Simulation summary

Within PBE+D3, cubic HgSr (space group Pm-3m, No. 221) is found to have a bulk modulus B of 31 GPa.

trigonal Zr2HfO6 (space group P-3m1, No. 164) was studied in SevenNet-l3i5 (machine-learned potential), where its atomic volume equals 11 Å³/atom.

Within PBE, Ba2ZnOsO6 (space group Fm-3m) (at 3 GPa) is found to have a mean density of states in a window of roughly ±0.2 eV centred on EF of 0.456 states/eV per atom, a spin polarisation in the vicinity of the Fermi level of 88.92 % and a highest spin moment of any atom of 1.260 Bohr magnetons.

Within PW91, wurtzite AlN (space group P63mc) (-1% biaxial strain in the (10-10) plane) is found to have a reciprocal of the direction-averaged inverse hole effective mass of 0.667 m0, an elastic strain energy of 2.761 meV atom⁻¹ and an average in-plane stress (tensile positive) of -4.038 GPa.

orthorhombic bismuthyl bromide (space group Pnma, No. 62) (+2.25% biaxial strain parallel to (001)) was studied in PBEsol, where its lowest q = 0 optical phonon frequency ν_opt (minus sign if imaginary) equals 33.56 1/cm, its ⟨ε∞⟩ equals 6.569 and its polarization-averaged long-wavelength refractive index equals 2.563. In experiments on BiOBr (layered BiOBr, P4/nmm), the refractive index is 2.2 (nanostructure, at 1550 nm, in the basal plane, spectral ellipsometry).

monoclinic GeSiN2O (space group Cm, No. 8) (+3% biaxial strain parallel to (001)) was studied in PET-OMat-S (machine-learned potential), where its atomic volume equals 14 Å³/atom.

Within PBE+D3(BJ), Hf2ZrS6 (space group R-3) (+2.25% biaxial strain in the (0001) plane) is found to have an ε⊥ (normal to the (0001) plane) of -0.934 %.

Ga (space group Cmce) was studied in revPBE, where its mean density of states in a window of roughly ±0.4 eV centred on EF equals 0.258 states/eV per atom.

rhombohedral Ni2LaSi (space group R-3m, No. 166) (+2.25% [0001]/[11-20] shear strain) was studied in r2SCAN, where its mean density of states in a window of roughly ±0.2 eV centred on EF equals 0.608 states/eV per atom, its mean carrier speed at the Fermi energy equals 4.586 10⁵ m/s, its elastic strain energy equals 0.254 meV atom⁻¹ and its shear component of the stress tensor equals 0.232 GPa.

ZrPtSe4 (space group P-3m1) (+0.8% biaxial strain in the (0001) plane) was studied in PBE+D3(BJ), where its computed Eg equals 0.0 eV.

Within PBE+D3(BJ), hexagonal indium(II) telluride (space group P-6m2, No. 187) is found to have an atomic volume of 35 Å³/atom. In the lab, InTe (Fm-3m) shows a volume of 29.22 Å³/atom (diffraction).

Within PBE, orthorhombic In3BN4 (space group Cmc21, No. 36) is found to have an atomic volume of 13 Å³/atom.

Within TPSS, orthorhombic SnZr2GeO8 (space group Cmm2, No. 35) is found to have a reciprocal of the direction-averaged inverse hole effective mass of 1.844 m0.

Within PBE, cubic perovskite calcium hafnium oxide (space group Pm-3m, No. 221) is found to have an atomic volume of 14 Å³/atom.

IrNiSi2 (space group Pmn21) was studied in PET-OMAD-S (machine-learned potential), where its atomic volume equals 13 Å³/atom.

A sheet of MoVS4 was studied in optB86b-vdW, where its mean density of states in a window of roughly ±0.2 eV centred on EF equals 0.542 states/eV per atom.

rhombohedral Al4InSb5 (space group R3m, No. 160) (at 3 gigapascals) was studied in PBE0, where its computed Eg equals 2.1 eV.

CsCl-type RbI (space group Pm-3m) was studied in r2SCAN, where its atomic volume equals 43 Å³/atom. When RbI (Fm-3m) is measured, the volume is 49.21 Å³/atom (diffraction).

Within PBEsol, YGaN2 (space group R-3m) is found to have an atomic volume of 12 Å³/atom.

Within MACE-MPA-0 (machine-learned potential), Ca4As2Se (space group P-6m2) is found to have a Hill shear modulus of 12.40 GPa, a Hill-averaged Young's modulus of 33.38 GPa, a C11 of 51.89 GPa, a C12 of 35.17 GPa, a C13 of 17.99 GPa and a C33 of 79.36 GPa.

TiSiC2 (space group P3m1) was studied in r2SCAN (remark: without LO-TO splitting), where its highest phonon wavenumber at q = 0 (without LO–TO splitting) equals 748 1/cm.

trigonal Nb2Pb4O9 (space group P-3m1, No. 164) was studied in SCAN (remark: doubtful: the result may have an error that comes from the set-up or the analysis), where its me* equals 0.52 m0.

Within GFN1-xTB (tight binding), tetragonal Cu3Br2I (space group I4/mmm, No. 139) is found to have a C33 of 119.9 GPa and a C44 of 21.25 GPa.

monoclinic Hg2Cd2S3Se (space group Cm, No. 8) was studied in Stillinger-Weber (force field), where its atomic volume equals 26 Å³/atom.